First-principles data

Crystal & Symmetry & Case & Theory & Remark & Result & experiment \\
\hline
D011 nickel trialuminide & - & cadmium on the aluminum site (3-fold site), 1 in 24 & r²SCAN+SOC & - & electronic density of states near the Fermi level (within about 0.4 eV) 0.282 states/eV per atom & - \\
trigonal ScAcTeO₆(112̄0) slab & P312, #149 & 10.7 Å film & DFT-PBEsol & - & ionization potential 6.61 eV & - \\
Sc3Zn4Al2 & C2/m & - & DFT (LDA) & - & calculated E_g 0.00 eV & - \\
orthorhombic Pb₅STe₃Se & Imm2, #44 & - & DFT-r2SCAN & - & directional harmonic mean hole mass ⟨1/m_h*⟩⁻¹ 0.162 m_e & - \\
tetragonal Sc₂Te & I4/mmm, #139 & - & DFT-r2SCAN & - & cell length a 4.109 angstrom; unit-cell edge length c 16.09 angstrom & - \\
rhombohedral NiPtCoSi₃ & R3m, #160 & neutral platinum monovacancy, 24-atom cell & DFT-HSE06 & - & electronic density of states near the Fermi level (within about 0.4 eV) 0.366 states/eV per atom & - \\
SnSi3Ge4C8 & Fmm2 & - & r²SCAN+D3(BJ)-ATM & doubtful: it includes the strain energy of another functional's geometry & E_f 0.14 eV/atom & - \\
orthorhombic Pt₃Ti₂(0 0 1) slab & Cmcm, #63 & 9.2 Å film & SG4 & - & electronic density of states near the Fermi level (within about 0.2 eV) 0.680 states/eV per atom & - \\
tetragonal Ni₂RhNb & P4/mmm, #123 & - & MACE-MPA-0 (machine-learned potential) & - & atomic volume 13.4 A^3/atom & - \\
PdNb2Se6 & C2/m & neutral Se vacancy (site 1 of 3), 45-atom cell & TM & - & electronic density of states near the Fermi level (within about 0.4 eV) 0.291 states/eV per atom & - \\
trigonal MnMg₃N₃ & P3̄, #147 & neutral nitrogen monovacancy, 42-atom cell & PBE0 & - & calculated largest energy gap near the Fermi level 1.320 eV; calculated HOMO-LUMO gap 1.320 eV; total spin moment per cell 1 μ_B; largest local spin magnetic moment μ_spin 1.976 μ_B & - \\
monoclinic Ag₃TeS₃ & P2₁/m, #11 & - & optB88-vdW & - & electronic density of states near the Fermi level (within about 0.4 eV) 0.268 states/eV per atom & - \\
rhombohedral TiHf₂S₃Se₃ & R3, #146 & - & PET-OMat-S+D3(BJ) (machine-learned potential) & - & atomic volume 21.8 A^3/atom & - \\
orthorhombic W₃Nb₃Ta₄ & Amm2, #38 & - & DFT-HSE06 & doubtful & mixing energy relative to Ta₂W₃ and Ta₂Nb₃ in the I4/mmm structure 16.30 meV atom⁻¹ & - \\
orthorhombic Ga₃Zn₄Sr₂Ge & C222, #21 & neutral zinc-on-gallium antisite (5-fold site), 30-atom cell, from the pure elements & DFT-PBEsol & - & defect formation energy 0.49 eV & - \\
rhombohedral SbAsP₆ & R3, #146 & - & PET-OMat-S (machine-learned potential) & - & atomic volume 21.8 A^3/atom & - \\
rhombohedral W₄TaS₉Te & R3m, #160 & - & r²SCAN+rVV10 & - & cell length a 3.236 angstrom; unit-cell edge length c 93.98 angstrom & - \\
cubic MgTe (magnesium telluride) & F4̄3m, #216 & tin on the magnesium site, 1 in 27 & DD-r²SCANH & - & calculated largest energy gap near the Fermi level 2.554 eV; calculated HOMO-LUMO gap 2.554 eV & undoped MgTe (F-43m): band gap = 3.5 eV (quoted in the Experimental column of Table 1) \\
TcCl3 & C2/m & neutral Cl interstitial, 32-atom cell, Cl-rich & rMS-RPBEl & doubtful: it includes the strain energy of another functional's geometry & defect formation energy 2.69 eV & - \\
trigonal BaGeOsO₆(112̄0) slab & P312, #149 & 10.3 Å film & DFT-r2SCAN & - & conduction band minimum below the vacuum level 5.01 eV & - \\
cubic ordered Pt₃Al₀.₅In₀.₅ & Fm3̄m, #225 & - & SevenNet-0 (machine-learned potential) & - & atomic volume 15.9 A^3/atom & - \\
In4SiCS2 & I-42m & - & DFT-r2SCAN & - & transverse sound velocity v_t of the polycrystalline aggregate 2.546 km s⁻¹; elastic-constant Debye temperature T_D 294.4 K & - \\
orthorhombic CdSrBaAs₂(0 1 0) slab & Cmc2₁, #36 & 8.7 Å film & PBEsol+D3(BJ) & doubtful: it includes the strain energy of another functional's geometry & γ_surf 0.95 J/m² & - \\
cubic Sn₃CaBa₄O₁₂ & Im3̄m, #229 & neutral calcium-on-tin antisite, 40-atom cell & DFT-r2SCAN & - & electronic density of states near the Fermi level (within about 0.4 eV) 0.818 states/eV per atom & - \\